First-principles data

SbTaCl8 [Cmmm], P = 1.5 GPa by PBE+D3(BJ) → effective mass of electrons 0.55 m0
GeSiC2 [P3m1], (11-20)-plane biaxial strain: +1.2% by DFT-PBEsol → V/N 11 Å^3/atom
ZrRuN2 [R-3m] by DFT-r2SCAN → V/N 11 Å^3/atom
CaMnSi [P4/nmm] by DFT-PBEsol → enthalpy of formation -0.4 eV/atom
SnGeSeTe, sheet, -1.6% uniaxial strain along a shortest lattice vector by HSE06@PBE (remark: doubtful) → ionisation energy 4.0 eV
La6AlPb [P4/mmm] by PET-OMat-S (machine-learned potential) → enthalpy of formation -0.3 eV/atom
MgSc2SnO6 [Imm2] by LAK (remark: doubtful: it includes the strain energy of another functional's geometry) → enthalpy of formation -3.0 eV/atom
KSrVO4 [Pnma] by rSCAN → hole conductivity effective mass (directional harmonic mean) 2.300 m0
Ga2AlN3 [Immm] by WC → calculated lowest direct bandgap 1.381 eV; vs observed: Ga2AlN3 (alloy, P63mc): band gap = 4.09 eV (film, photoluminescence peak)
gamma′-TaCo3 by PET-OMAD-S (machine-learned potential) → bulk modulus B 250 GPa
2H-GaP by SCAN → V/N 21 Å^3/atom; vs observed: GaP (F-43m): volume = 20.24 Å³/atom (diffraction)
clinoenstatite-type MgGeO3, +2.4% strain applied along the [001] axis by DFT (LDA) → hole conductivity effective mass (directional harmonic mean) 1.971 m0, ΔE vs. the undeformed cell 3.882 meV per atom, uniaxial stress (tension positive) 4.895 GPa
rock-salt HfC [Fm-3m] by DFT-PBEsol → V/N 12 Å^3/atom
Al4P2AsSb [Amm2] by PET-OMat-S (machine-learned potential) → shear modulus (VRH average) 37.10 GPa, VRH Young's modulus 93.98 GPa, Hill-averaged Poisson ratio 0.267, Vickers hardness (empirical model) 5.602 GPa, polycrystalline P-wave velocity 6.021 km s⁻¹, transverse sound velocity vt of the polycrystalline aggregate 3.397 km s⁻¹
anti-NiAs-type NbN, +0.8% strain applied along the [0001] axis by DFT-PBEsol → N(E) within ~0.2 eV of EF 0.198 states/eV per atom, Fermi velocity averaged over the Fermi surface 4.606 10⁵ m/s, ΔE vs. the undeformed cell 1.157 meV per atom, uniaxial stress (tension positive) 4.619 GPa
Sn2STe, ultrathin sheet, in-plane strain: +1%, biaxial by DFT-PBE → lowest ω_opt(Γ) (< 0 if imaginary) -102.5 1/cm